DFT results

Experimentally, CoAsS (Pca21) has a volume of 14.51 Å³/atom (diffraction).
Task: estimate the PBEsol result for cobalt sulfarsenide (space group Pca2₁).
Answer: atomic volume 13.9 A^3/atom

Task: estimate the TASK result for ReSSe (space group P3m1).
Answer: DOS near E_F (about ±0.4 eV) 0.786 states/eV per atom

Task: estimate the SevenNet-0+D3(BJ) (machine-learned potential) result for SnSbSe3 (space group R-3) (remark: doubtful: it relaxed to a cell whose proportions differ from the given one's by over 8%).
Answer: Hill-averaged shear modulus G_H 6.91 GPa, Young's modulus (Voigt–Reuss–Hill average) 19.48 GPa, C11 51.76 GPa, C12 31.64 GPa, C13 32.69 GPa and C33 34.76 GPa

Task: estimate the PET-OMat-S (machine-learned potential) result for niobium cobalt boride (NbCo₂B₂) (space group I4/mmm).
Answer: atomic volume 9.7 A^3/atom

Task: estimate the PBEsol result for ordered Mg₀.₂₅Zn₀.₇₅S₀.₅Te₀.₅ (space group Pm).
Answer: atomic volume 24.2 A^3/atom

Task: estimate the PET-OMat-S (machine-learned potential) result for Ir₂CdAl intermetallic (space group P4/mmm).
Answer: C44 101.7 GPa, polycrystalline Poisson's ratio ν (Hill average) 0.294, aggregate compressional wave velocity V_P 4.598 km s⁻¹, aggregate shear-wave velocity V_S 2.482 km s⁻¹ and θ_D from the mean sound velocity 331.4 K

Task: estimate the PBEsol result for rhombohedral lanthanum aluminate (+1.6% [0001] uniaxial strain) (remark: without LO-TO splitting).
Answer: highest-frequency Γ mode without LO–TO splitting 743 cm-1

Q: What does LDA give for NiRh3Si8 (space group Pm-3m) (remark: doubtful: it includes the strain energy of another functional's geometry)?
A: The E_f is -0.53 eV per atom.

Q: What does HSE12s+SOC give for Sc2HfCu (space group P4/mmm) (+1% uniaxial strain along [001], other dimensions held)?
A: The DOS near E_F (about ±0.2 eV) is 0.923 states/eV per atom, the mean Fermi speed is 2.761 10⁵ m/s, the energy difference ΔE with respect to the unstrained lattice is 0.985 meV atom⁻¹ and the uniaxial normal stress (compression negative) is 1.349 GPa.

Task: estimate the AM05 result for cubic Laves phase Cr₂Zr.
Answer: DOS near E_F (about ±0.2 eV) 0.680 states/eV per atom

Task: estimate the HSE06 result for Ca₂La₄NPSn₂ (space group I4/mmm).
Answer: lowest zone-center optical phonon frequency (negative if imaginary) -25.86 cm-1

When S (Fddd) is measured, the volume is 25.76 Å³/atom (298 K, diffraction).
Task: estimate the PET-OMAD-S+D3(BJ) (machine-learned potential) result for sulfur (space group Cmme).
Answer: atomic volume 20.6 A^3/atom

Q: What does r2SCAN give for MnCuGa (space group P63/mmc) (+2.4% biaxial strain in the (11-20) plane, other dimensions held)?
A: The DOS near E_F (about ±0.2 eV) is 0.486 states/eV per atom, the DOS spin polarization near E_F is -53.24 %, the largest atomic spin magnetic moment is 3.934 Bohr magnetons, the energy difference ΔE with respect to the unstrained lattice is 11.36 meV atom⁻¹ and the average of the two in-plane principal stresses (tension taken as positive) is 5.042 GPa.

Task: estimate the mBEEF result for AlBIn₂N₄ (space group Amm2).
Answer: E_f -0.33 eV per atom

Task: estimate the PET-OMat-S (machine-learned potential) result for scandium copper phosphide (Sc₆CuP₂) (space group P6̄2m).
Answer: lowest zone-center optical phonon frequency (negative if imaginary) 106.5 cm-1

Q: What does MACE-MPA-0 (machine-learned potential) give for hafnium titanium nitride (Hf₂Ti₂N₃) (space group I4/mmm)?
A: The Hill-averaged shear modulus G_H is 133.6 GPa, the Young's modulus (Voigt–Reuss–Hill average) is 335.2 GPa, the C11 is 475.2 GPa, the C12 is 134.7 GPa, the C13 is 131.7 GPa and the C33 is 330.3 GPa.